At the SevenNet-0+D3(BJ) (machine-learned potential) level, monoclinic Ga3Al3N2P4 [Cm] (biaxially strained by -0.8% in the (010) plane) shows an atomic volume of 17 Å^3/atom.
According to r2SCAN, a free-standing 2D crystal of SnO (uniaxial Δa/a_0 = +1.5%, with a the shortest lattice vector) has a mean nearest-neighbour distance of 2.217 Å, a thickness between the outermost atoms of 2.353 Å, a minimum first-shell distance around O of 2.217 Å, a largest O–ligand distance in the first coordination shell of 2.234 Å and a transverse in-plane strain ε_trans of -1.480 %.
At the PBEsol level, cubic Au3Ge [Fm-3m] (at a pressure of 15 GPa) shows a D(E) averaged from about 0.2 eV below to about 0.2 eV above E_F of 0.167 states/eV per atom and a mean Fermi speed of 12.45 10⁵ m/s.
According to PBEsol, In2GaAlN4 [Pc] (+1.6% biaxial strain in the (001) plane) has a largest N–ligand distance in the first coordination shell of 2.180 Å and a strain perpendicular to the (001) plane of -0.849 %.
At the PBE level, In3O4 [Fd-3m] shows a mass per unit volume of 6.561 g/cm^3, a mean nearest-neighbour distance of 2.228 Å, a unit-cell edge length a of 9.386 Å and an average first-shell bond length around the In site of 2.237 Å.
According to PET-MAD-S 1.6+D3(BJ) (machine-learned potential), rhombohedral ordered In0.5Ga1.5O3 [R3] (-2.25% strain applied along the [0001] axis) has an atomic volume of 10 Å^3/atom.
According to r2SCAN, tetragonal AgFeTaO4 [P4322] has a max. atomic spin moment m_s of 3.620 μB.
At the PET-OMAD-S (machine-learned potential) level, Mg3Cu3Sb4 [P-43m] shows a VRH shear modulus G of 7.22 GPa, a Hill-averaged Young's modulus of 20.77 GPa, a stiffness matrix element C11 of 64.90 GPa, a stiffness matrix element C12 of 51.87 GPa and a stiffness matrix element C44 of 7.73 GPa.
At the LAK level, hexagonal LiMgPt4 [P-6] shows a D(E) averaged from about 0.2 eV below to about 0.2 eV above E_F of 0.429 states/eV per atom.
At the GFN1-xTB (tight binding) level, trigonal Ga3P2As [P3m1] (with the lattice vectors of In3P2As) shows a VRH shear modulus G of 26.13 GPa, a Hill-averaged Young's modulus of 59.79 GPa, a stiffness matrix element C11 of 64.39 GPa, a stiffness matrix element C12 of 11.31 GPa, a stiffness matrix element C13 of 8.46 GPa and a stiffness matrix element C33 of 66.78 GPa.
At the PBE level, cubic Ho3Ni6Si2 [Im-3m] shows an atomic volume of 15 Å^3/atom.
At the PBE+U level, Ba3CoGaO6 [R-3c] shows a heat of formation of -2.5 eV/atom.
According to PBE, Pb2NCl [R-3m] (at 1 GPa) has an atomic volume of 23 Å^3/atom.
At the PBE level, orthorhombic SrPbZr2O6 [Pmm2] (biaxially strained by +0.8% in the (010) plane) shows a unit-cell edge length a of 4.180 Å, a b lattice parameter of 8.285 Å, a unit-cell edge length c of 4.298 Å, a mass per unit volume of 6.396 g/cm^3, a mean nearest-neighbour distance of 2.155 Å and a minimum first-shell distance around O of 1.984 Å.
According to PET-MAD-S 1.6 (machine-learned potential), cubic NbN [Fm-3m] (with the lattice vectors of HfN) has a VRH shear modulus G of 56.50 GPa, a Hill-averaged Young's modulus of 153.6 GPa, a stiffness matrix element C11 of 382.7 GPa, a stiffness matrix element C12 of 81.16 GPa, a stiffness matrix element C44 of 25.09 GPa and a Poisson's ratio from the Hill-averaged bulk and shear moduli of 0.359. In experiments on unstrained NbN (Fm-3m), the shear modulus is 165 GPa (Voigt average of elastic constants measured by neutron scattering), the C11 is 608 GPa (295 K, neutron scattering), the C12 is 134 GPa (295 K, neutron scattering), the C44 is 117 GPa (295 K, neutron scattering) and the Poisson's ratio is 0.26 (sound velocity). In experiments on unstrained NbN (cubic, Fm-3m), the Young's modulus is 360 GPa (298 K).
At the PBE level, tetragonal BVO4 [I-4] (at a pressure of 6 GPa) shows an electron effective mass of 2.89 m0.
At the PET-OMat-S+D3(BJ) (machine-learned potential) level, trigonal ordered In0.25Ga0.75Se [P3m1] shows an atomic volume of 26 Å^3/atom.
At the PBE level, rhombohedral PbGe3 [R3m] shows an atomic volume of 29 Å^3/atom.
At the LDA level, trigonal HfPd2Te4Se2 [P3m1] shows a D(E) averaged from about 0.2 eV below to about 0.2 eV above E_F of 0.484 states/eV per atom.
At the SCAN level, orthorhombic MoPtNiAl3 [Amm2] shows a D(E) averaged from about 0.2 eV below to about 0.2 eV above E_F of 0.502 states/eV per atom.
According to PBE+D3(BJ), monoclinic CrVS4 [P2/m] (biaxially strained by -3% in the (001) plane) has a largest V–ligand distance in the first coordination shell of 2.315 Å and a strain perpendicular to the (001) plane of 2.746 %.
According to PBE+U, monoclinic Co2FeNbO6 [P21/c] has a unit-cell edge length a of 5.289 Å, a b lattice parameter of 5.298 Å, a unit-cell edge length c of 9.276 Å and a β (conventional cell) of 124.4 deg.
At the PBE level, tetragonal ordered Ta0.75Nb0.25Ru [I4/mmm] (+1.2% strain applied along the [001] axis) (remark: doubtful) shows a strain energy per atom of 1.391 meV atom⁻¹.
According to r²SCAN+D3(BJ), trigonal SnO2 [P3221] has a computed VBM–CBM gap of 2.3 eV. As measured, SnO2 (phase not stated) has a band gap of 3.5 eV (approximate value, undoped n-type).
According to r2SCAN, K2TaSbO6 [P4/mmm] (+2% uniaxial strain along [110]) has a unit-cell edge length a of 4.011 Å, a unit-cell edge length c of 7.918 Å, a mass per unit volume of 6.219 g/cm^3, a mean nearest-neighbour distance of 2.152 Å, a minimum first-shell distance around O of 1.974 Å and a largest O–ligand distance in the first coordination shell of 2.006 Å.
At the rev-vdW-DF2 level, orthorhombic AlB5N6 [Amm2] (remark: doubtful) shows an electron effective mass of 1.02 m0.
At the PBE level, trigonal Hf2TiCN2 [P3m1] shows a D(E) averaged from about 0.2 eV below to about 0.2 eV above E_F of 0.305 states/eV per atom.
According to optB88-vdW, rhombohedral PdCoSi4 [R-3m] (at a pressure of 1.5 GPa) has a computed VBM–CBM gap of 0.0 eV.
According to PBE+U, Sr2VAs2O9 [Cc] has an atomic volume of 14 Å^3/atom.
According to vdW-DF-cx, δ-WN has an atomic volume of 10 Å^3/atom. When it is measured, the volume is 10.23 Å³/atom (diffraction).
At the PBE+D3(BJ) level, hexagonal MoVS4 [P-6m2] shows a net magnetization of 0.1 μB per atom.
According to PBE0@PBE, trigonal GeO2 [P3221] (at a pressure of 9 GPa) has a computed VBM–CBM gap of 6.0 eV. In experiments on GeO2 (hexagonal, quartz type, P3121) at ambient pressure, the band gap is 6.6 eV.